Calculated properties

Crystal  Symmetry  Case  Method  Remark  Result  measured
Au1 Bi1 Te1  C2/c  +2.4% biaxial strain in the (001) plane, other dimensions held  PBEsol0  -  calculated direct band gap 1.367 eV; energy difference ΔE with respect to the unstrained lattice 8.860 meV per atom; average in-plane normal stress (+ tensile, − compressive) 1.924 GPa  -
ordered CuAl0.5Ga0.5Te2  Pc  -  r2SCANh  -  calculated direct band gap 1.478 eV  CuAl0.5Ga0.5Te2 (alloy, I-42d): band gap 1.42 eV (nanostructure)
ordered GaAs0.2Sb0.8  I-4  -  r2SCAN  -  calculated direct band gap 0.453 eV  GaAs0.2Sb0.8 (alloy, F-43m): band gap 0.68 eV (polycrystal, 300 K, optical)
Al1 Cs1 S2  C2/c  -2.25% uniaxial strain along [010], other dimensions held  HSE06  -  calculated direct band gap 4.599 eV; hole conductivity effective mass (directional harmonic mean) 1.938 m₀; energy difference ΔE with respect to the unstrained lattice 1.245 meV per atom; applied uniaxial stress (σ > 0 for tension) -0.525 GPa  -
N1 O3 Sr2 Ta1  Immm  at 8 GPa  M11  -  calculated direct band gap 7.021 eV  -
C12H4N4S3  Pna21  at 4.5 GPa  r2SCAN+D3(BJ)  -  calculated direct band gap 1.220 eV  -
B1 Cu1 S1 Se1  Cc  +0.8% biaxial strain in the (100) plane  PBEsol  -  calculated direct band gap 1.276 eV  -
Ge2H12B2N2  P21/c  -  HISS  -  calculated direct band gap 5.597 eV  -
As2 Ba1 Zn2  P-3m1  -1% biaxial strain in the (0001) plane  r2SCAN-L  -  calculated direct band gap 0.571 eV  -
Ag2 Pb1 S4 Sn1  I222  started as I222 (form 1)  HLE16  -  calculated direct band gap 1.911 eV  -
ordered In0.6Al0.4P0.2Sb0.8  C2  -3% biaxial strain in the (001) plane  HSE06  -  calculated direct band gap 1.319 eV; hole conductivity effective mass (directional harmonic mean) 0.180 m₀; energy difference ΔE with respect to the unstrained lattice 17.08 meV per atom; average in-plane normal stress (+ tensile, − compressive) -3.033 GPa  -
tin disulfide  -  two-dimensional crystal  HSE06@PBE  -  calculated direct band gap 2.708 eV  -
ordered CaTe0.5Se0.5S  Pm  on the lattice of Ba2TeSeS2  HSE06+D3(BJ)  -  calculated direct band gap 2.011 eV  -
RbKAuAs  P21/m  -  CAM-B3LYP  -  calculated direct band gap 3.938 eV  -
Cu1 Ir1 Se4 Sn1  Imma  -  HSE06  -  calculated direct band gap 0.947 eV  -
C24H18N6  P-1  -  SCC-DFTB+LJ (tight binding)  -  calculated direct band gap 0.314 eV  -
Li7 O6 Ta1  R3  +3% shear strain between [11-20] and [1-100]  HSE06  -  calculated direct band gap 6.356 eV; hole conductivity effective mass (directional harmonic mean) 1.152 m₀; energy difference ΔE with respect to the unstrained lattice 1.435 meV per atom; shearing stress (τ) 1.641 GPa  -
Li2LaSbTe3S  Pm  -  evGW@r2SCAN  -  calculated direct band gap 2.250 eV  -
O6 Si2 Ti1  C2  +1.8% shear strain between [001] and [010]  HSE06  -  calculated direct band gap 6.177 eV  -
Cu1 F1 Pb1 Se1  P4/nmm  -  HSE06  -  calculated direct band gap 2.152 eV; hole conductivity effective mass (directional harmonic mean) 0.769 m₀  -
Al1 Ga1 Se2 Te1  R3m  -  HSEsol  -  calculated direct band gap 0.681 eV  -
Ag1 Li2 Na2 Rb3 Te4  Fmm2  -  SCAN  -  calculated direct band gap 1.279 eV  -
Na2ScAsSe2S2  P2/m  on the lattice of Na2ScSbSe2S2  optPBE-vdW  -  calculated direct band gap 1.450 eV  -
Cd4 Mg2 Se1 Te5  Cm  on the lattice of Hg4Mg2SeTe5  r2SCAN  -  calculated direct band gap 1.573 eV  -
Ag3 C6 K2 Rb1  C2/m  -  HSE12  -  calculated direct band gap 4.060 eV  -
Sb4 Si1 Te7  P-3m1  +2.4% biaxial strain in the (0001) plane  HSE06  -  calculated direct band gap 0.397 eV  -
Ba2 Br1 Ga1 O3  P4/nmm  at 9 GPa  ωB97X  -  calculated direct band gap 8.655 eV  -
Cs1 O4 Rb2 Tc1  I-4  -  HSE06  -  calculated direct band gap 2.603 eV  -
Cu2 Ge1 S2 Te2 Zn1  C2  -  r2SCAN  -  calculated direct band gap 0.381 eV  -
C3H5NSe2  P-1  -  DD-r2SCANH  -  calculated direct band gap 4.815 eV  -
α-PbO2-type SnO2  Pbcn  -  PBEsol  doubtful: two programs disagree under PBEsol  calculated direct band gap 1.341 eV  SnO2 (Pbcn): band gap 3.74 eV (film, optical transmission)
S2 Se2 Te2 W3  P3m1  at 1 GPa  HSE06+D3  -  calculated direct band gap 2.008 eV; hole conductivity effective mass (directional harmonic mean) 0.910 m₀  -